DFT results

Compound, Space group, System, expt., Functional, Remark, Volume [Å³ per atom]
FeTi, Pm-3m, -, volume = 13.18 Å³/atom (diffraction), LDA, -, 12.0
Zr3HfN4, P-6m2, -, -, LDA, -, 11.5
NbMoRhAl, P4mm, -, -, r2SCAN, -, 15.4
delafossite CuLaO2, -, -, volume = 18.10 Å³/atom (diffraction), PET-OMAD-S+D3(BJ) (machine-learned potential), doubtful: it relaxed to a cell whose proportions differ from the given one's by over 8%, 17.3
K2Sb2Al2O7, P-3m1, -, "volume = 17.00 Å³/atom (293 K, diffraction)", PET-OMat-S+D3(BJ) (machine-learned potential), -, 17.3
zinc-blende cadmium sulfide, F-43m, +2.4% [111] uniaxial strain, unstrained CdS (F-43m): volume = 24.81 Å³/atom (diffraction), PBE+D4, -, 25.4
beta1-AlCu3, -, under an applied pressure of 15 GPa, -, r2SCAN, -, 11.1
B3 beryllium sulfide, -, under an applied pressure of 6 GPa, -, PET-OMAD-S (machine-learned potential), -, 13.4
B3 zinc oxide, -, +1.2% [110] uniaxial strain, "unstrained ZnO (P63mc): volume = 11.90 Å³/atom (293 K, diffraction)", Tersoff (force field), -, 11.8
diamond-cubic Ge, Fd-3m, at 1 GPa, "Ge (Fd-3m) at ambient pressure: volume = 22.64 Å³/atom (298 K, diffraction)", PET-MAD-S 1.6 (machine-learned potential), -, 22.6
TaHfC2, P-3m1, -, -, r2SCAN, -, 12.4
ScTlSe2, I4/mcm, -, -, PET-OMAD-S (machine-learned potential), -, 26.7
NbTaN2, P-6m2, -, -, PET-OMat-S (machine-learned potential), -, 11.0
HfTaNbC3, I4mm, -, -, PBE, -, 11.6
VNbCN, P3m1, -, -, PBEsol, -, 9.6
B2 AgMg, Pm-3m, -, volume = 18.16 Å³/atom (diffraction), r2SCAN, -, 18.0
Sc2BSi2, I4/mmm, -, -, r2SCAN, -, 18.6
W3Nb, Pm-3m, -, -, r2SCAN, -, 16.8
NaK3H4, Pm-3m, -, -, r2SCAN, -, 20.4
Al3PSb2, Imm2, -, -, PBE, -, 27.0
rutile tin dioxide, -, -, volume = 11.92 Å³/atom (diffraction), PBE, -, 12.6
B3As2Bi, P3m1, -, -, r2SCAN, -, 16.0
B3 aluminum arsenide, -, -1.5% [110] uniaxial strain, unstrained AlAs (F-43m): volume = 22.67 Å³/atom (diffraction), PBEsol, -, 22.7
rock-salt titanium carbide, -, +0.8% equibiaxial strain in (001), unstrained TiC (Fm-3m): volume = 10.13 Å³/atom (diffraction), GFN1-xTB (tight binding), -, 9.9